ZnSb2O6 (P42/mnm): calculated and measured properties

Lattice constant a. Calculations give 4.754 Å with DFT-PBE, 4.643 Å with HSEsol, 4.681 Å with PBE0, 4.646 Å with HSE06+D3, 4.696 Å with MS2, 4.681 Å with SCAN, 4.695 Å with DFT-PBEsol, 4.666 Å with r2SCANh, 4.768 Å with BEEF-vdW, 4.704 Å with AM05, 4.713 Å with PBE+D3, 4.683 Å with DFT-HSE06, 4.641 Å with DFT (LDA) and 4.726 Å with B3LYP. Experiment gives 4.66 Å (tetragonal), 4.664 Å (diffraction) and 4.67 Å (ordoñezite).

Band gap. Calculations give 0.30 eV with BLYP, 1.69 eV with LAK, 1.06 eV with DFT (LDA), 3.48 eV with an optimally tuned hybrid with spin-orbit coupling, on the r2SCAN structure, 0.77 eV with DFT-PBEsol, 3.00 eV with B3LYP, on the r2SCAN structure, 2.77 eV with PBEsol-1/2, on the r2SCAN structure, 3.44 eV with PBE0, 3.24 eV with GW (G0W0@r2SCAN), 0.82 eV with revPBE+D3, 1.11 eV with HLE17, on the r2SCAN structure, 2.77 eV with DFT-HSE06, 1.65 eV with DFT-r2SCAN and 4.10 eV with DD-RSH-CAM with spin-orbit coupling, on the r2SCAN structure. Measurements give 3.38 eV (tri-rutile, single crystal, optical absorption) and 3.35 eV (powder, UV-vis diffuse reflectance).

Volume. Calculations give 11.82 Å³/atom with DFT-PBE, 11.08 Å³/atom with DFT (LDA), 11.59 Å³/atom with LAK, 11.29 Å³/atom with DFT-HSE06, 11.29 Å³/atom with the RPA on the volume (on r2SCAN's orbitals), 11.28 Å³/atom with PBE0, 11.03 Å³/atom with r2SCAN0, 11.5 Å³/atom with vdW-DF-cx, 11.46 Å³/atom with AM05, 11.44 Å³/atom with DFT-PBEsol, 11.98 Å³/atom with rVV10, 11.32 Å³/atom with DFT-r2SCAN, 12.06 Å³/atom with revPBE and 11.61 Å³/atom with B3LYP. Measurements give 11.19 Å³/atom (diffraction).